1. NaYOsH6 (F-43m), at 12 GPa: DFT (LDA) calculated band-gap energy 2.9 eV
2. AsS₅F (P1): rVV10 calculated band-gap energy 0.7 eV
3. Ce₂N₂S (P3̄m1), in the Ce₂N₂Se lattice: WC calculated band-gap energy 0.9 eV
4. ScRbO2 (R-3m): DFT (LDA) calculated band-gap energy 0.7 eV
5. SnCSi (Imm2), +2.4% biaxial strain in the (001) plane, other dimensions held: hybrid DFT (HSE06) calculated band-gap energy 0.0 eV
6. ordered Mg₀.₂₅Hg₀.₂₅Zn₀.₂₅Cd₀.₂₅Te (Cm), -3% (010) biaxial strain: DD-PBE0 calculated band-gap energy 1.3 eV
7. LuAl₂N₃ (Imm2): DFT (r2SCAN) calculated band-gap energy 2.7 eV
8. BeZnSeTe (R3m): B3LYP+SOC calculated band-gap energy 2.0 eV
9. AgInSb (Fmmm): LDA (VWN) calculated band-gap energy 0.0 eV
10. Fe2Pd (Cmmm): LDA (VWN) calculated band-gap energy 0.0 eV
11. Sr2AlNbO6 (I4/m): DD-r2SCANH+SOC calculated band-gap energy 5.5 eV
12. Mo₂GaC MAX phase: r2SCAN+SOC calculated band-gap energy 0.0 eV; vs observed: band gap = 0 eV (a metal, no gap)
13. trigonal selenium (P3₁21), under uniaxial strain of +1.5% in the [11̄00] direction, other dimensions fixed: DFT (LDA) calculated band-gap energy 1.2 eV; vs observed: unstrained Se (P3121): band gap = 1.79 eV
14. lead monoxide (Pnma), -2% (100) biaxial strain: hybrid DFT (HSE06) calculated band-gap energy 2.5 eV; vs observed: unstrained PbO (phase not stated): band gap = 2.0 eV
15. Mo4SnPN2 (P-6m2), on the lattice of Ti4SnPN2: hybrid DFT (HSE06) calculated band-gap energy 0.0 eV
16. YScGa₂N₄ (C2/m): hybrid DFT (HSE06) calculated band-gap energy 2.7 eV